[HSE06] ordered Mg0.75Zn0.25O (Cmmm) (remark: doubtful: it includes the strain energy of another functional's geometry): total energy minus that of the C2/m configuration in which 42% of pairs are unlike = 0.627 meV/atom
[PBEsol] monoclinic GaInO3, (001) plane strained biaxially by +0.8%: strain energy per atom = 1.180 meV/atom, mean in-plane stress (negative in compression) = 2.164 GPa
[AM05] MoTiCN (P3m1): cell volume per atom = 10.0 A^3/atom
[PBE] orthorhombic tridymite (silica) (C222_1): CBM effective mass = 0.55 m_0; vs experiment: SiO2 (amorphous): electron mass 0.5 m_e (film, tunnelling effective mass, thermally grown thin oxide, Fowler-Nordheim tunnelling)
[r2SCAN+rVV10] boron arsenide (P6_3/mmc), (0001) plane strained biaxially by +0.5%: unit-cell edge length a = 3.385 Å, c = 7.515 Å, density ρ = 3.819 g/cc, avg. NN distance rNN = 1.954 Å, shortest bond length from B to its first coordination sphere = 1.954 Å, longest B–X distance (X = first-shell neighbor) = 1.954 Å; vs experiment: unstrained BAs (zincblende, F-43m): density 5.22 g/cm³ (300 K)
[PET-MAD-S 1.6+D3(BJ) (machine-learned potential)] ordered In1.5Ga0.5O3 (R3), shear strain of +2.25% between the [0001] and [11-20] directions: strain energy per atom = 1.324 meV/atom, shear component of the stress tensor = 1.621 GPa
[PBEsol] titanium niobium vanadium nitride (Ti3Nb2VN6) (Amm2), (001) plane strained biaxially by +1.5%: near-Fermi-level density of states (DOS, window half-width ≈ 0.4 eV) = 0.470 states/eV per atom
[PBEsol] rutile nickel fluoride (P4_2/mnm), (001) plane strained biaxially by +1.2%: max. atomic spin moment ms = 1.615 μ_B, strain energy per atom = 1.358 meV/atom, mean in-plane stress (negative in compression) = 1.990 GPa; vs experiment: unstrained NiF2 (rutile, P42/mnm): ordered moment 2 μB (for Ni)
[PET-MAD-S 1.6 (machine-learned potential)] scandium gallium nitride (Sc2GaN3) (I4/mmm), in the Sc2AlN3 lattice: G_VRH = 163.1 GPa, Young's modulus (Voigt–Reuss–Hill average) = 396.9 GPa, C11 = 452.8 GPa, C12 = 79.83 GPa, C13 = 150.1 GPa, C33 = 440.2 GPa
[PBEsol] niobium disulfide, freestanding sheet, uniaxially strained in-plane by +3%, normal to a shortest lattice vector: work function = 6.11 eV
[PBE] NiAl2 (Immm), -2.4% biaxial strain in the (001) plane: theoretical E_gap = 0.00 eV
[r2SCAN] sodium vanadium nitride (Na3V6N11) (P4bm), uniaxial strain ∥ [100]: -1%: orientationally averaged effective hole mass (harmonic average) = 1.659 m_0, strain energy per atom = 0.333 meV/atom, uniaxial normal stress (compression negative) = -0.765 GPa
[LDA] Ga3In3Se4Te2, freestanding sheet (remark: doubtful): electron affinity (EA) = 4.17 eV
[MEAM (force field)] rocksalt titanium nitride, uniaxial strain ∥ [110]: +0.5%: cell volume per atom = 9.6 A^3/atom; vs experiment: unstrained TiN (Fm-3m): volume 9.49 Å³/atom (diffraction)
[PBE] fcc palladium (remark: doubtful): near-Fermi-level density of states (DOS, window half-width ≈ 0.4 eV) = 1.671 states/eV per atom
[AM05] L12 AuCu3 (Pm-3m), +2% uniaxial strain along [001]: cell volume per atom = 12.8 A^3/atom; vs experiment: unstrained AuCu3 (Pm-3m): volume 13.08 Å³/atom (diffraction)